Calculated properties

At the PET-OMAD-S (machine-learned potential) level, Cd2ZnS3 [No. 156] shows a Voigt–Reuss–Hill shear modulus of 20.87 GPa, an isotropic Young's modulus in the Voigt–Reuss–Hill (VRH) scheme of 56.44 GPa, an elastic constant C11 of 94.07 GPa, an elastic constant C12 of 46.88 GPa, an elastic constant C13 of 44.62 GPa and an elastic constant C33 of 114.2 GPa. At the WC level, HfTiCo3GeSi3 [Pm] (+6.75% shear strain between [010] and [001]) shows an electronic DOS in a window of about ±0.2 eV centered on the Fermi energy of 0.667 states/eV per atom. At the PBEsol level, CdHfAs2O8 [No. 119] ((001) in-plane biaxial strain of -0.8%) shows a strain component in the direction normal to (001) of 0.541 %. At the PBEsol level, alpha-Sn [No. 227] (pressure: 2 GPa) shows an atomic volume of 33.5 Å3/atom. Measurements on Sn (Fd-3m) at ambient pressure find a volume of 34.19 Å³/atom (diffraction). At the PET-MAD-S 1.6 (machine-learned potential) level, AgBi2 [I4/mmm] (remark: without LO-TO splitting) shows a highest Γ-point phonon frequency of 93 cm^-1. At the BLYP level, Bi7Sb [R3m] (-2% uniaxial strain along [0001]) (remark: doubtful: it relaxed to a cell whose proportions differ from the given one's by over 8%) shows an atomic volume of 41.7 Å3/atom. According to LDA, InP ((001) in-plane biaxial strain of +2%) has a strain energy per atom of 5.595 meV atom⁻¹ and a mean biaxial stress (tension positive) of 1.767 GPa. According to r2SCAN, GeZrO3 [No. 221] has a ΔE_f of -2.14 eV/atom. At the PET-OMat-S (machine-learned potential) level, Mn2NiAuSb2 [No. 160] ((0001) in-plane biaxial strain of +0.5%) shows an atomic volume of 19.9 Å3/atom. According to PW91, CdSnSb2 [No. 156] (+3% [0001] uniaxial strain) has an electronic DOS in a window of about ±0.2 eV centered on the Fermi energy of 0.294 states/eV per atom. According to PBEsol, NbMo7N8 [No. 156] (-1% [0001] uniaxial strain) has an atomic volume of 9.9 Å3/atom. According to PBEsol, a sheet of ZnGeCl6 (on the lattice of CdGeCl6) has an average nearest-neighbor distance ⟨d_NN⟩ of 2.348 angstrom, an out-of-plane distance between the outermost atoms of 2.659 angstrom and a mean distance d_avg of the 6 nearest atoms from the Zn site of 2.492 angstrom. At the optB88-vdW level, zinc-blende SiGe shows a ΔE_f of 0.05 eV/atom. At the PBE0@PBE level, AlBN2 [No. 31] shows a theoretical minimum vertical band gap of 6.687 eV. According to PBEsol, cubic antiperovskite Ca3NSb has a B_0 of 62 GPa. According to PBE, fcc Fe (remark: not the ground state) has an electronic DOS in a window of about ±0.2 eV centered on the Fermi energy of 1.479 states/eV per atom, an average Fermi velocity of 3.750 10⁵ m/s, a spin polarisation of the electronic states near the Fermi level of 15.55 %, a Voigt–Reuss–Hill shear modulus of 138.7 GPa, an isotropic Young's modulus in the Voigt–Reuss–Hill (VRH) scheme of 340.9 GPa and an elastic constant C11 of 333.7 GPa. Experimentally, it has a Young's modulus of 120 GPa (austenite (fcc), 1185 K, dynamic technique) and a C11 of 154 GPa (fcc, 1428 K). Experimentally, Fe (Im-3m) has a shear modulus of 80.26 GPa (298 K, 99.9% Fe). According to r2SCAN, TiVO4 [No. 7] (+1.5% [001] uniaxial strain) has a net magnetization of 0.17 μB per atom. At the PET-OMAD-S (machine-learned potential) level, ScBAlN3 [No. 156] shows a ΔE_f of -1.05 eV/atom. According to rigid-ion Morse (force field), Ge2SnSiO8 [Pm] (-0.5% biaxial strain in the (001) plane) has a strain energy per atom of 0.716 meV atom⁻¹ and a mean biaxial stress (tension positive) of -2.325 GPa. At the PBE level, TaNbC2 [R-3m] (+3% biaxial strain in the (0001) plane, other dimensions held) shows an average nearest-neighbor distance ⟨d_NN⟩ of 2.279 angstrom, a shortest Ta–X distance (X in the first shell) of 2.272 angstrom and a distance from tantalum to the furthest atom in its first coordination sphere of 2.272 angstrom. At the LDA level, Au4C2Ge [R3m] (at 3 GPa) (remark: doubtful) shows a DOS at the Fermi level of 0.404 states/eV per atom. At the PBE level, Zn2TeSe [P-4m2] (-0.5% biaxial strain in the (100) plane) shows an atomic volume of 26.3 Å3/atom. At the r2SCAN level, K2LuAgI6 [No. 225] shows an electron effective mass m* of 0.27 mₑ. According to revPBE, ZrMoO5 [No. 6] ((010) in-plane biaxial strain of -1%) has a hole effective mass m_h* harmonically averaged over directions of 1.926 mₑ, a strain energy per atom of 2.530 meV atom⁻¹ and a mean biaxial stress (tension positive) of -2.938 GPa. According to MACE-MPA-0 (machine-learned potential), TaNb3V2N6 [No. 156] ((0001) in-plane biaxial strain of +0.75%) has an atomic volume of 10.4 Å3/atom. According to GFN1-xTB (tight binding), GeSi5N8 [No. 82] (-0.75% [110] uniaxial strain) (remark: doubtful) has a hole effective mass m_h* harmonically averaged over directions of 2.230 mₑ. According to PBEsol, TiSi2O6 [C2] (-0.8% uniaxial strain along [010]) has an atomic volume of 14.6 Å3/atom. According to PBE, a sheet of GeBiSbTe4 (remark: doubtful) has an E_vac − E_VBM of 5.21 eV. At the MS2 level, CoPt [No. 221] shows a net magnetization of 1.17 μB per atom. In the lab, CoPt (CuAu type, P4/mmm) shows a saturation moment per atom of 1 μB (0 K, ordered state). At the PBE level, a sheet of HfS3 (strained +2.4% along both in-plane axes) shows a theoretical minimum vertical band gap of 1.308 eV. At the LAK level, Ge2Sc2Te5 [No. 164] shows a theoretical minimum vertical band gap of 0.583 eV. At the PBEsol level, CuBiS2 [No. 156] (pressure: 2 GPa) shows an atomic volume of 21.8 Å3/atom. In the lab, CuBiS2 (Pnma) at ambient pressure shows a volume of 21.81 Å³/atom (diffraction).